1. W3Cr (Cmmm): GGA-PBEsol density of states within about 0.2 eV of the Fermi energy 0.599 states/eV per atom, average Fermi velocity 5.647 10⁵ m/s, VRH shear modulus G 146.5 GPa, Hill Young's modulus E_H 379.1 GPa, Poisson's ratio (Voigt–Reuss–Hill average) 0.294, isotropic aggregate V_P 5.425 km s⁻¹
2. chalcopyrite MgSiN2, uniaxial strain ε = +3% along [110]: GGA-PBEsol frequency of the lowest Γ-point optical mode (negative values denote imaginary frequencies) 272.1 cm⁻¹, average lattice thermal conductivity at 300 K 49.16 W/m-K, in-plane (⊥ c) lattice thermal conductivity at 300 K 52.40 W/m-K, c-axis component of the lattice thermal conductivity tensor at 300 K 42.70 W/m-K, direction-averaged lattice contribution to the thermal conductivity at 300 K with every element isotopically pure 51.66 W/m-K [measured: unstrained MgSiN2 (Pna21): thermal conductivity = 23 W/(m K) (ceramic, 300 K), thermal conductivity = 23 W/(m K) (polycrystal, 300 K)]